{"formula": "Pd5In2Ge (palladium indium germanide)", "sg": "Pbam", "case": "(100) slab, 5.6 Å film", "xc": "DFT-r2SCAN", "mean nearest-neighbour distance [angstrom]": 2.568, "slab thickness d between the centres of the outermost atoms [angstrom]": 4.331, "smallest interatomic separation [angstrom]": 2.455}
{"formula": "(100)-oriented Cd5Se4Te surface", "sg": "I-4", "case": "4.9 Å film", "experiment": "CdSe0.8Te0.2 (alloy, P63mc): band gap 1.56 eV (film, optical absorption)", "xc": "DFT-HSE06", "calculated Eg^dir [eV]": 2.522}
{"formula": "HfTi7C2N2", "sg": "Pmm2", "xc": "DFT-HSE06", "density of states within about 0.4 eV of the Fermi energy [states/eV per atom]": 0.398}
{"formula": "In4GaAl2As7 (indium gallium aluminum arsenide)", "sg": "R3m", "case": "As_In[0] (site 2 of 4), 42-atom cell", "xc": "DFT-r2SCAN", "average outward displacement of the defect's nearest neighbors [angstrom]": -0.005, "largest atomic shift in the host crystal [angstrom]": 0.067}
{"formula": "(11-20)-oriented intermetallic CoPdNi2 surface", "sg": "P-6m2", "case": "7.7 Å film", "xc": "BEEF-vdW", "calculated bandgap [eV]": 0.00}
{"formula": "Hf3Zn3N", "sg": "Fd-3m", "case": "Pb substituting for Hf, 1 in 12", "xc": "DFT-r2SCAN", "lattice parameter a [angstrom]": 12.04, "average distance from the impurity site to the 2 nearest atoms [angstrom]": 2.664, "ΔV/V (per-atom volumes) [%]": 2.448}
{"formula": "SrAu3Ag2", "sg": "P6/mmm", "case": "Cu substituting for Au, 1 in 18", "xc": "DFT-r2SCAN", "density of states within about 0.4 eV of the Fermi energy [states/eV per atom]": 0.365}
{"formula": "La2Zn2Al3", "sg": "P21/m", "case": "neutral Zn vacancy, 28-atom cell, from the pure elements", "xc": "DFT (LDA)", "remark": "doubtful: it includes the strain energy of another functional's geometry", "E_form [eV]": 1.50}
{"formula": "CsRbCa2As2 (cesium rubidium calcium arsenide)", "sg": "P4mm", "xc": "AM05", "hole effective mass mh* harmonically averaged over directions [m₀]": 0.893}
{"formula": "intermetallic IrCoCuAl", "sg": "F-43m", "xc": "optPBE-vdW", "calculated bandgap [eV]": 0.00}
{"formula": "(11-20)-oriented intermetallic SrAgBi surface", "sg": "R-3m", "case": "10.0 Å film", "xc": "DFT-HSE06", "remark": "doubtful", "calculated bandgap [eV]": 0.29}
{"formula": "La3AuAl3Si2 (lanthanum gold aluminum silicide)", "sg": "P31m", "xc": "DFT-r2SCAN", "density of states within about 0.4 eV of the Fermi energy [states/eV per atom]": 0.438}
{"formula": "Ba2Ag4InSn3", "sg": "P-4m2", "case": "neutral In-on-Ba antisite, 30-atom cell, from the pure elements", "xc": "BEEF-vdW", "remark": "doubtful: it includes the strain energy of another functional's geometry", "E_form [eV]": 2.42}
{"formula": "LiAuC2 (lithium gold carbide)", "sg": "P-6m2", "case": "Ag_Au, 1 in 12", "xc": "DFT-r2SCAN", "energy of substitution [eV]": 0.62}
{"formula": "(0001)-oriented intermetallic CaAu3Zn3 surface", "sg": "P6_3/m", "case": "10.5 Å film", "xc": "HSE12", "calculated bandgap [eV]": 0.00}
{"formula": "Ge5Si2", "sg": "Cm", "case": "Vac_Si[0] (site 2 of 4), 42-atom cell, Ge-rich", "xc": "DFT-HSE06", "remark": "doubtful: it includes the strain energy of another functional's geometry", "E_form [eV]": 3.43}
{"formula": "Ca5Au4Ge (calcium gold germanide)", "sg": "P4/mmm", "case": "(110) slab, 7.5 Å film", "xc": "DFT-r2SCAN", "density of states within about 0.2 eV of the Fermi energy [states/eV per atom]": 0.522}
{"formula": "Au2Ag6Sb", "sg": "Immm", "case": "(010) surface, 4.3 Å film", "xc": "DFT-HSE06", "remark": "doubtful: it includes the strain energy of another functional's geometry", "surface energy [J m⁻²]": 0.84}
{"formula": "ZrSnTe4 (zirconium tin telluride)", "case": "isolated sheet", "xc": "DFT-r2SCAN", "lattice parameter a [angstrom]": 3.991, "cell length b [angstrom]": 7.276, "mean nearest-neighbour distance [angstrom]": 2.922, "geometric thickness (center to center of the outermost atoms) [angstrom]": 3.535, "mean interatomic distance between tellurium and its 3 nearest neighbouring atoms [angstrom]": 2.946}
{"formula": "CuSr2O3", "sg": "Immm", "case": "B incorporated on the Cu sublattice, 1-in-5 replacement", "xc": "r2SCAN+SOC", "remark": "doubtful: the average over energy may be far from the value at the Fermi level itself, and can even change the other way", "density of states within about 0.4 eV of the Fermi energy [states/eV per atom]": 0.108}
{"formula": "Ga2ZnCu2Se3S2", "sg": "Cm", "xc": "MACE-MPA-0 (machine-learned potential)", "vt (polycrystal) [km/s]": 2.318, "Debye temperature (elastic) [K]": 277.7}
{"formula": "Sn7Si9 (tin silicide)", "sg": "Pmm2", "case": "Bi_Sn (site 6 of 7), 1 in 14", "xc": "DFT-r2SCAN", "calculated highest occupied to lowest unoccupied eigenvalue gap [eV]": 0.000}
{"formula": "chalcopyrite GaCuTe2", "case": "Fe_Cu, 1 in 8", "experiment": "undoped GaCuTe2 (chalcopyrite, I-42d): band gap 1.23 eV", "xc": "HISS", "calculated largest gap near EF [eV]": 1.781, "calculated highest occupied to lowest unoccupied eigenvalue gap [eV]": 1.781, "total spin magnetic moment of the cell [Bohr magnetons]": 3, "maximum local spin moment [Bohr magnetons]": 2.856}
{"formula": "intermetallic MgY3Rh8", "sg": "Cm", "case": "Vac_Y[0] (next to 3 Mg, 12 Rh and 1 Y), 36-atom cell, from the pure elements", "xc": "r2SCAN+SOC", "remark": "doubtful: it includes the strain energy of another functional's geometry", "E_form [eV]": 3.73}